Calculated properties

Calculations on AgZn2GaS2Se2 (Cm) with PBEsol yield a calculated band gap of 0.37 eV.

Experimentally, AgAlS2 (I-42d) at ambient pressure has a band gap of 3.13 eV (single crystal, room-temperature gap). Calculations on chalcopyrite silver aluminum sulfide (under an applied pressure of 3 GPa) with TPSS yield a calculated band gap of 2.25 eV.

With LDA, we obtain for Ba6MgAg (I4/mmm) a calculated band gap of 0.00 eV.

Measurements on GeSe (orthorhombic distorted rocksalt, Pnma) find a band gap of 1.1 eV. With LDA, we obtain for cubic germanium selenide a calculated band gap of 0.00 eV.

With HSE06, we obtain for TiCu3Al8 (C222) (at 12 GPa) a calculated band gap of 0.00 eV.

With PBEsol, we obtain for In5BAs6 (Pm) (-1% biaxial strain in the (001) plane) a calculated band gap of 0.00 eV.

Calculations on RuPdAs (F-43m) (at the lattice parameters of RuPdP) with WC yield a calculated band gap of 0.00 eV.

With r2SCAN, we obtain for Sc4CSeS2 (Cmmm) a calculated band gap of 0.00 eV.

With PBEsol+DMFT, we obtain for PdSiS (Pca21) a calculated band gap of 0.62 eV.

With PBEsol, we obtain for CaMg5Se6 (C2/m) (under biaxial strain of +1.6% in the (100) plane) a calculated band gap of 1.95 eV.

Calculations on Sc6WO12 (R-3) (under an applied pressure of 4.5 GPa) with optB88-vdW yield a calculated band gap of 3.17 eV.

With PBEsol+DMFT, we obtain for FeCo5Li2 (I4/mmm) (uniaxial [100] strain of -1.6%) a calculated band gap of 0.00 eV.

Calculations on Cu2MgCl4 (Aem2) with PBEsol yield a calculated band gap of 1.18 eV.

Calculations on Cr2MoVN4 (P-6m2) with HSE06 yield a calculated band gap of 0.00 eV.

With r2SCAN, we obtain for PbHfS3 (R-3) (sheared by +0.75% between the [11-20] and [0001] axes) a calculated band gap of 1.48 eV.

With GW (G0W0@r2SCAN), we obtain for Pb2H2Cl4 (P21/c) a calculated band gap of 2.06 eV.

Measurements on unstrained SrTiO3 (cubic perovskite, Pm-3m) find a band gap of 3.2 eV. With MGGAC, we obtain for strontium titanate (Amm2) (at the lattice parameters of BaTiO3) a calculated band gap of 2.87 eV.

Calculations on PdTaF6 (C2/m) with r2SCAN+rVV10 yield a calculated band gap of 0.00 eV.

With HISS, we obtain for Zr8Ir5RhPd2 (Cm) a calculated band gap of 0.00 eV.

With PBEsol, we obtain for TaVCo4Mo2 (P-4m2) a calculated band gap of 0.00 eV.

With r2SCAN+D3(BJ), we obtain for C3Se2 (Cmce) a calculated band gap of 1.48 eV.

Calculations on ordered SrHf0.5Ti0.5Se3 (P4mm) (under an applied pressure of 1.5 GPa) with HSE06 yield a calculated band gap of 0.00 eV.

In experiments on CoPt (phase not stated), the band gap is 0 eV (metallic, no gap). Calculations on L10 CoPt (P4/mmm) with HSE03 yield a calculated band gap of 0.00 eV.

Calculations on C8H6N2O2S4 (P-1) with LDA yield a calculated band gap of 1.16 eV.

With TPSS, we obtain for InAl2P2As (P3m1) a calculated band gap of 0.95 eV.

Calculations on Ti2GaC (R3m) with HISS+SOC yield a calculated band gap of 0.00 eV.

With r2SCAN, we obtain for ordered ZnGe0.5Si0.5N2 (I-4) a calculated band gap of 3.01 eV.

With HSE06, we obtain for W6Mo3Cr3C7N5 (P1) a calculated band gap of 0.00 eV.

With HSE06+D3, we obtain for C6H18SSi2 (C2/c) (under an applied pressure of 4 GPa) a calculated band gap of 6.46 eV.

Calculations on Rb2NaTa3O9 (P-3m1) with HSE06 yield a calculated band gap of 3.48 eV.

Calculations on Ag6Cu (C2/m) (sheared by +3.6% between the [100] and [010] axes) with r2SCAN yield a calculated band gap of 0.00 eV.

Calculations on KBiHfTiO6 (F-43m) with QSGW yield a calculated band gap of 2.73 eV.